Task: estimate the SevenNet-l3i5 (machine-learned potential) result for Cd5Hg2Se7 (space group R3m).
Answer: formation energy -0.51 eV per atom

Task: estimate the TM result for Ru2FeAl (space group Fm-3m) (remark: not the ground state; doubtful: it includes the strain energy of another functional's geometry).
Answer: formation energy -0.31 eV per atom

Task: estimate the r²SCAN result for VNiSi (space group P63/mmc).
Answer: formation energy -0.50 eV per atom

Q: What does r²SCAN give for paramelaconite (Cu4O3) (remark: doubtful: two programs disagree under PBEsol)?
A: The formation energy is -0.66 eV per atom.

Q: What does HSE give for NbVTi4Si2C8 (space group Pm)?
A: The formation energy is -0.13 eV per atom.

Q: What does RPA@r2SCAN give for cubic inverse perovskite Ca3GeO?
A: The formation energy is -1.67 eV per atom.

Q: What does GGA-PBEsol give for Fe3Co3Pd2 (space group Fmmm)?
A: The formation energy is 0.05 eV per atom.

Task: estimate the SOGGA result for TiRh6Au2 (space group Immm).
Answer: formation energy -0.19 eV per atom

Task: estimate the GGA-PBEsol result for Pt2Zn (space group Fd-3m).
Answer: formation energy 0.06 eV per atom

Task: estimate the MACE-MPA-0 (machine-learned potential) result for Ba2SrRuSe6 (space group R-3).
Answer: formation energy -1.11 eV per atom

Task: estimate the LDA result for YMnNiGe2 (space group I-4m2) (remark: doubtful: it includes the strain energy of another functional's geometry).
Answer: formation energy -0.57 eV per atom

Q: What does vdW-DF-C09 give for cubic TiO2 (space group Fm-3m)?
A: The formation energy is -3.17 eV per atom.
Experimentally, TiO2 (P42/mnm) has a formation enthalpy of -943.9 kJ/mol, or -3.261 eV/atom (298 K, CODATA review of thermochemical data).